Y2Rh5P2 (P4/mmm) / PET-OMat-S (machine-learned potential) (remark: without LO-TO splitting) / highest-frequency Γ mode without LO–TO splitting: 387 1/cm
Pd₇AgCuSn₃ (Imm2, No. 44) / DFT-HSE06 / mean atomic volume: 16.1 A^3/atom
Ba2PdAg3Ga4 (P-4m2) / PET-OMat-S (machine-learned potential) / mean atomic volume: 23.7 A^3/atom
Al3N2As (Cmc21) / DFT-r2SCAN (remark: doubtful) / directionally averaged hole effective mass (harmonic mean): 0.995 m_0
Ta₃N₅ (Cmcm, No. 63) / DFT-PBEsol / electron band mass: 0.38 m_0
CuAgB₂Se₄ (I-4, No. 82), (001) biaxial strain, ε = +1.5% / DFT-HSE06 / theoretical energy band gap: 2.61 eV
LaCdGeI (R-3m, No. 166) / HSE06+D3(BJ) / theoretical energy band gap: 1.18 eV
Ba₂SnO₂Te₂ (P2₁/m, No. 11) / DFT-r2SCAN / D_calc: 4.779 g/cm^3 / mean nearest-neighbour distance: 2.383 Å / a-axis length: 7.561 Å / lattice constant b: 6.391 Å / average Te-site bond length (first coordination sphere): 2.733 Å
montroydite (HgO) (Pnma), +0.75% uniaxial strain along [100] / r²SCAN+D3(BJ) / distance from O to its farthest first-shell neighbor: 2.064 Å / mean transverse strain ε_trans: -0.347 %
C₆H₉FO₄ (P2₁2₁2₁, No. 19), P = 2 GPa / r²SCAN+D3(BJ) / mean atomic volume: 7.8 A^3/atom [experiment: C6H9FO4 (P212121) at ambient pressure: volume = 8.98 Å³/atom (150 K, diffraction)]
PbSnO₃ (P4/mbm, No. 127) / DFT-HSE06 / theoretical energy band gap: 2.96 eV [experiment: PbSnO3 (Fd-3m): band gap = 2.8 eV (powder, UV-vis diffuse reflectance)]
Ni₅CuAl₄ (P4/mmm, No. 123), in the Ni₅CuGa₄ lattice / revTPSS / mean density of states in a window of roughly ±0.2 eV centred on E_F: 0.465 states/eV per atom
BaCu₂O₂ (I4₁/amd, No. 141) / DFT-PBEsol / mean atomic volume: 16.1 A^3/atom [experiment: volume = 16.48 Å³/atom (diffraction)]
WPt₄ (I4/m, No. 87), (110) biaxial strain, ε = +1.2% / DFT-r2SCAN / c lattice constant: 3.953 Å / D_calc: 20.74 g/cm^3 / mean nearest-neighbour distance: 2.745 Å / distance from platinum to the closest atom in its first coordination shell: 2.742 Å / distance from Pt to its farthest first-shell neighbor: 2.913 Å / out-of-plane strain normal to (110): -1.284 %
HfMoSe₄ (P-3m1, No. 164) / r²SCAN+rVV10 / D_calc: 7.210 g/cm^3 / mean nearest-neighbour distance: 2.605 Å / a-axis length: 3.573 Å / c lattice constant: 24.60 Å / average Mo-site bond length (6 nearest neighbors): 2.579 Å
BaSrCuAsO (P-1, No. 2) / SevenNet-0+D3(BJ) (machine-learned potential) / bulk modulus K: 41 GPa